First-principles data

[r2SCAN] ZnIn2Se4 (space group I-4): ε_inf = 6.88 [lab value: ZnIn2Se4 (I-4): electronic permittivity = 6.84 (film, nanostructure, transmittance and reflectance)]